| Crystal | Space group | Case | Functional | Remark | Result | experimental value |
|---|---|---|---|---|---|---|
| MnMgBr4 | - | atomically thin sheet | LDA | - | ionization energy 5.86 eV | - |
| CuPt-ordered GaAlAs2 | R3m | - | SevenNet-0 (machine-learned potential) | - | lowest zone-centre optic mode frequency (negative when imaginary) 75.65 cm-1 | - |
| α-CsCl | Pm-3m | - | LDA | without LO-TO splitting | highest Γ-point phonon frequency 112 cm-1 | CsCl (Pm-3m): highest zone-centre phonon 101 cm⁻¹ (film, far-infrared transmission) |
| D023 hafnium trialuminide | I4/mmm, No. 139 | - | r2SCAN | - | volume per atom 16.8 Å³/atom | - |
| SnSi3C4 | P-43m, No. 215 | uniaxial [111] strain of -0.8% | LDA | - | total (electronic + ionic) dielectric constant 11.4 | - |
| Al4CuNi3 | P4/mmm, No. 123 | - | EAM (force field) | without LO-TO splitting | highest Γ-point phonon frequency 327 cm-1 | - |
| In3PAsSb | Imm2 | - | PBEsol | - | Debye temperature from elastic constants 232.1 K | - |
| hexagonal gadolinium(III) oxide | P-3m1, No. 164 | uniaxial [0001] strain of +1.6% | rigid-ion Morse (force field) | - | volume per atom 15.0 Å³/atom | unstrained Gd2O3 (Ia-3): volume 15.70 Å³/atom (diffraction) |
| CrCo2Si | Fm-3m, No. 225 | - | PBE | - | enthalpy of formation -0.31 eV/atom | - |
| Zn6S5Se | P3m1, No. 156 | (0001) in-plane biaxial strain of -0.75% | PBEsol | - | out-of-plane strain normal to (0001) 0.486 % | - |
| Ga3P2As | Cc | -3% biaxial strain in the (001) plane | PET-OMat-S (machine-learned potential) | - | strain energy E_s 21.58 meV per atom; average in-plane stress (tensile positive) -5.505 GPa | - |
| SnCdO2 | P4/nmm, No. 129 | - | PBEsol | - | volume per atom 19.3 Å³/atom | - |